Calculated properties

Calculations on CsSc4As2Te3 [P-6m2, No. 187] with r2SCAN+rVV10 yield a volume of 26 Å³ per atom.

With r²SCAN, we obtain for millerite (NiS) [R3m] (no spin) a volume of 14 Å³ per atom. Experiment gives NiS (R3m) a volume of 14.02 Å³/atom (diffraction).

Calculations on TiSn3O5 [Pmc21] with HSEsol yield a volume of 15 Å³ per atom.

With r²SCAN, we obtain for TiNi2Si2 [I4/mmm, No. 139] a volume of 13 Å³ per atom.

Calculations on Hf4Zr8C8S5 [Pm, No. 6] with r²SCAN yield a volume of 15 Å³ per atom.

With r2SCAN+rVV10, we obtain for KSc2AsS2 [P-3m1, No. 164] a volume of 22 Å³ per atom.

Calculations on Sc3CH3F8 [Cm, No. 8] with r²SCAN yield a volume of 14 Å³ per atom.

Calculations on Sr23O22(O2)2 [P4/mmm] with r²SCAN yield a volume of 17 Å³ per atom.